First-principles data

With DFT-PBEsol, we obtain for Sc₂PbS₄ in Pnma (remark: doubtful: it includes the strain energy of another functional's geometry) a heat of formation of -1.58 eV/atom.
With rigid-ion Morse (force field), we obtain for Sr₄ZrTi₃O₁₂ in Pmmm ((010) plane strained biaxially by -0.5%) a cell volume per atom of 12.6 Å³/atom.
Calculations on Al₅Ga₃ in C2/m with DFT-PBEsol (remark: doubtful) yield a N(E_F) of 0.411 states/eV per atom.
With DFT-PBE, we obtain for SbTe in Fm-3m (remark: doubtful: it includes the strain energy of another functional's geometry) an energy relative to the P-3m1 phase of 117.3 meV per atom.
With PET-OMat-S+D3(BJ) (machine-learned potential), we obtain for Al2PAs in Pm a Debye temperature derived from elastic moduli of 443.0 K.
With DFT-PBE, we obtain for Zn4ZrGeSi2N8 in P1 a unit-cell edge length a of 5.216 Å, a unit-cell parameter b of 5.511 Å, a c-axis length of 6.500 Å, a theoretical density of 5.276 g/cm^3 and a mean distance to the closest neighbouring atom of 1.867 Å.
Calculations on IrAuGe₂ in Pmn2₁ with PET-OMat-S (machine-learned potential) (remark: without LO-TO splitting) yield a highest phonon wavenumber at q = 0 (without LO–TO splitting) of 230 cm^-1.
Calculations on Cs₂RbBiF₆ in Fm-3m with PET-MAD-S 1.6 (machine-learned potential) yield a cell volume per atom of 23.5 Å³/atom. When it is measured, the volume is 22.96 Å³/atom (diffraction).
With HSE06@PBE, we obtain for magnesium metasilicate (MgSiO₃) in C2/m (+0.75% [010] uniaxial strain) a calculated smallest direct gap of 6.511 eV. Measurements on unstrained MgSiO3 (enstatite, Pbca) find a band gap of 8.8 eV (300 K, normal-incidence specular reflectance).
With DFT (LDA), we obtain for Cd₂ZnS₃ in I-4m2 (+1% [100] uniaxial strain) a cell volume per atom of 21.9 Å³/atom.
Calculations on NbTi₃O₈ in C222 ((001) plane strained biaxially by +1%) with DFT-PBE yield a unit-cell edge length a of 5.520 Å, a unit-cell parameter b of 9.822 Å, a c-axis length of 5.405 Å, a theoretical density of 4.131 g/cm^3, a mean distance to the closest neighbouring atom of 1.972 Å and a smallest first-neighbour distance of oxygen of 1.951 Å.
With MACE-MPA-0 (machine-learned potential), we obtain for Y₂Ta₂O₉ in C2/m a cell volume per atom of 14.1 Å³/atom.